DFT results

| formula | space group | theory | remark | total magnetic moment per atom [μB/atom] | lab value |
|---|---|---|---|---|---|
| full-Heusler Pd<sub>2</sub>MgSb | - | r2SCAN | - | 0.00 | - |
| MgCa<sub>26</sub>O<sub>27</sub> | #225 | r²SCAN0 | - | 0.00 | - |
| PbMgB<sub>2</sub>O<sub>6</sub> | #148 | r²SCAN+rVV10 | - | 0.00 | - |
| Y<sub>2</sub>CaO<sub>2</sub> | #139 | r²SCAN+rVV10 | - | 0.00 | - |
| Cd<sub>7</sub>PdSi<sub>8</sub>As<sub>4</sub>P<sub>12</sub> | #1 | r²SCANh | - | 0.00 | - |
| AlTaCo<sub>2</sub> | #225 | r2SCAN | - | 0.50 | saturation moment per atom 0.375 μB |
| Ta<sub>7</sub>Ag<sub>4</sub>SbF<sub>48</sub> | #1 | r²SCAN+D4 | the magnetic order is undecided | 0.07 | - |
| SnRhLu | #189 | r2SCAN | - | 0.00 | - |